Simulation summary

We ran r2SCAN meta-GGA on monoclinic Hf₃Ca₂O₈ (1 0 0) (space group C2/m) and found that its surface formation energy is 0.8 J m⁻².
We ran r2SCAN meta-GGA on orthorhombic Sc₂GeO₅ (space group Amm2) and found that its highest piezoelectric coupling k² for thickness-longitudinal vibration is 5.7 %, its d33,max is 12.5 pC/N, its maximum longitudinal piezoelectric stress coefficient is 2.02 C m⁻², its maximum effective transverse piezoelectric coefficient e31,f is 2.72 C m⁻², its largest g33 over all crystal orientations is 43.5 mV m/N and its maximum energy harvesting figure of merit e31,f²/ε is 25.0 GPa.
When orthorhombic GaAgSeS (1 0 1) (space group I2₁2₁2₁) is calculated with r2SCAN meta-GGA, the surface formation energy is 0.4 J m⁻².
When monoclinic Fe₃VP₄O₁₆ (space group Pm) is calculated with r2SCAN+U with the gap of HSE06, with independent particles, the 193 nm k value of the film is 0.44 and the film RI at 193 nm is 1.63.
We ran HSE06, of the electrons alone, at long wavelengths on tetragonal CdBi₂O₄ (space group I4₁/amd) and found that its double refraction is 0.054 and its index of refraction is 2.055.
When orthorhombic Ni₁₃Co₃ (space group Amm2) is calculated with r2SCAN meta-GGA, the ΔHf is 0.0 eV/atom.
When orthorhombic SnCaSr (space group Pnma) (temperature: 300, bands: hse06, carriers: electrons, doping: 19) is calculated with AMSET without the carriers' screening of phonons (r2SCAN's bands fitted to HSE06's, with spin-orbit coupling), the thermoelectric power from AMSET for 10¹⁹ electrons/cm³ at 300 K is -177 μV K⁻¹, the peak n-type thermoelectric power factor S²σ at 300 K from AMSET is 7.4 μW/(cm K²), the (S²σ)_max along the best-performing axis (n-type, T = 300 K, AMSET) is 14.1 μW/(cm K²), the ratio of the maximum n-type power factor along the best axis to the worst-axis power factor at the same carrier concentration (AMSET, 300 K) is 5.4 and the maximum n-type thermoelectric figure of merit at 300 K for an assumed κL is 0.17.
When orthorhombic Au₃Sr₂Sb (space group Imm2) is calculated with r2SCAN meta-GGA, the RMS Fermi velocity vF,rms is 8.14 10⁵ m/s, the Drude plasma frequency for E ∥ a is 4.06 eV, the unscreened plasma frequency along b is 0.86 eV and the c-axis plasma energy ħω_p is 4.80 eV.
We ran r2SCAN meta-GGA on MgNi2Sb (space group Fm-3m) and found that its magnetic moment per atom is 0.0 Bohr magnetons per atom.
We ran HSE06 hybrid DFT on orthorhombic mercury hydroxyfluoride (Hg(OH)F) (space group P2₁2₁2₁) and found that its calculated band gap Eg is 3.2 eV.
We ran HSE06 hybrid DFT on brannerite-type ZnV2O6 (space group C2/m) and found that its calculated band gap Eg is 3.8 eV. Measurements on it find a band gap of 2.09 eV (powder, diffuse reflectance).
We ran DFT (PBEsol) on rhombohedral Pr₄N₃ (space group R3̄m) and found that its shear elastic modulus is 29 GPa and its Young's modulus is 79 GPa.
When tetragonal MnEuSbF (space group P4/nmm) is calculated with r2SCAN meta-GGA, the volume is 21 A^3/atom. Experimentally, it has a volume of 21.93 Å³/atom (293 K, diffraction).
When monoclinic wolframite-type cupric tungstate (space group P2/c) is calculated with r2SCAN+U, the ΔHf is -1.7 eV/atom. In experiments on CuWO4 (P-1), the formation enthalpy is -1105 kJ/mol (298 K).
We ran HSE06 hybrid DFT on rhombohedral Na₄MgInP₃O₁₂ (space group R3c) and found that its calculated minimum direct band gap is 5.74 eV, its calculated fundamental gap including spin–orbit effects is 5.74 eV, its density is 3.37 g cm⁻³ and its E_hull (compound itself excluded from the hull) is 4 meV per atom.
We ran r2SCAN meta-GGA on the (1 1 0) surface plane of triclinic potassium trithiostannate (K₂SnS₃) (space group P1̄) and found that its surface formation energy is 0.2 J m⁻².
When rhombohedral DySbTe₃ (space group R3m) is calculated with r2SCAN, of the electrons alone, at long wavelengths, the double refraction is 0.739 and the index of refraction is 3.997.
We ran HSE06 hybrid DFT on AgTe2 (space group Pa-3) and found that its calculated band gap Eg is 0.0 eV.
When cubic HgGd₂S₄ (space group Fd3̄m) is calculated with HSE06 hybrid DFT, the calculated band gap Eg is 1.2 eV.
We ran HSE06+D3 on orthorhombic elemental sulfur and found that its volume is 24 A^3/atom. Experimentally, it has a volume of 25.76 Å³/atom (298 K, diffraction).
When cubic Sc₄Ge₃ (space group I4̄3d) is calculated with r2SCAN meta-GGA, the ΔHf is -0.9 eV/atom.
We ran r2SCAN meta-GGA on tetragonal hafnium germanate (HfGeO₄) (space group I4₁/a) and found that its volume is 10 A^3/atom. When HfGeO4 (I41/a) is measured, the volume is 10.34 Å³/atom (diffraction).
When tetragonal CdCuAgSiTe₄ (1 0 2) (space group I4̄) is calculated with r2SCAN meta-GGA, the surface formation energy is 0.3 J m⁻².
When monoclinic In₂Cu₂TeS₃ (space group C2) is calculated with r2SCAN meta-GGA, the calculated band gap Eg is 0.3 eV.